First-principles data

* gold (space group Fm-3m): CHGNet 0.3.0 (machine-learned potential) mean atomic volume 18.1 Å³ per atom [measured: volume = 16.88 Å³/atom (293 K, diffraction)]